First-principles data

| crystal | space group | system | observed | theory | remark | average volume per atom [Å³ per atom] |
|---|---|---|---|---|---|---|
| InGaNAs | Pm | - | - | PBEsol | - | 18.5 |
| NaAg2 | Fd-3m | at 2.5 GPa | NaAg2 (Fd-3m) at ambient pressure: volume 20.72 Å³/atom (diffraction) | optB88-vdW | - | 20.4 |
| ordered Mg0.5Zn0.5FeF5 | C2 | - | - | SevenNet-0 (machine-learned potential) | not the ground state | 13.0 |
| cubic CsSnI3 | Pm-3m | - | CsSnI3 (Pnma): volume 43.59 Å³/atom (300 K, diffraction) | vdW-DF | - | 52.2 |
| AuHgPb8 | C222 | - | - | MACE-MPA-0 (machine-learned potential) | - | 31.2 |
| InB4P5 | Cm | - | - | PBE | - | 13.9 |
| Se | P3121 | - | volume 27.10 Å³/atom (diffraction) | PBEsol+D3(BJ) | - | 22.2 |
| ordered Ta0.5Nb0.5N | P-6m2 | +2.4% uniaxial strain along [1-100] | - | WC | - | 10.9 |
| PdAuSb | P4/nmm | - | - | PBEsol | - | 20.6 |
| Sn2WSiO8 | R3m | at 1 GPa | - | PET-MAD-S 1.6 (machine-learned potential) | - | 25.8 |
| LaLuO3 | Pnma | -1.5% uniaxial strain along [010] | - | PBE | - | 14.6 |
| LiBiI4 | Imma | -1% biaxial strain in the (001) plane | - | r2SCAN | - | 38.8 |
| CuZnO2 | C2/m | - | - | PBE | - | 9.9 |
| Nb2WTiO8 | Pm | -0.8% biaxial strain in the (001) plane | - | PBE | - | 11.4 |
| Cs2BaPbCl6 | P4/mmm | - | - | PBE+D3 | - | 40.4 |
| ordered Fe3Ge0.5Si0.5 | P4/mmm | -2% biaxial strain in the (001) plane | - | SevenNet-0 (machine-learned potential) | - | 11.6 |
| In2PAs | R3m | - | - | PBE | - | 28.0 |
| MnCoPtNi | Pmm2 | - | - | PBEsol | - | 12.3 |
| ordered Ga0.5Al0.5Bi | P3m1 | -3% uniaxial strain along [0001] | - | PET-OMat-S (machine-learned potential) | - | 33.2 |
| wurtzite CdTe | P63mc | - | CdTe (F-43m): volume 34.01 Å³/atom (diffraction) | Stillinger-Weber (force field) | - | 34.0 |
| ordered GeHf0.5Ti0.5O3 | Fm-3m | - | - | MACE-MPA-0 (machine-learned potential) | - | 12.8 |
| LiInO2 | P-6m2 | at 4 GPa, started as P3m1 | - | MACE-MPA-0 (machine-learned potential) | - | 12.4 |
| tetragonal WO3 | P4/ncc | +3% biaxial strain in the (100) plane | unstrained WO3 (P4/ncc): volume 13.74 Å³/atom (diffraction) | PBE | - | 14.8 |
| AgCuNiSn | F-43m | - | - | AM05 | - | 14.8 |
| GaB5N4As2 | P3m1 | - | - | GFN1-xTB (tight binding) | - | 11.0 |
| WReS6 | P4/m | - | - | PBEsol | - | 20.3 |
| CuCo | P3m1 | - | - | PET-OMat-S (machine-learned potential) | - | 11.3 |
| BeS2 | Cccm | +4.5% biaxial strain in the (001) plane | - | PBEsol | - | 21.6 |
| HfV3O8 | Cmmm | - | - | PBE | - | 10.6 |
| GaAl3O6 | R32 | R32 order with 50% unlike pairs | - | PBE | - | 9.1 |
| Ti2CSi | Pmmn | - | - | PET-OMAD-S (machine-learned potential) | - | 12.9 |
| ordered Si1.5Ge0.5C | Imm2 | +0.8% uniaxial strain along [100] | - | PET-MAD-S 1.6 (machine-learned potential) | - | 13.1 |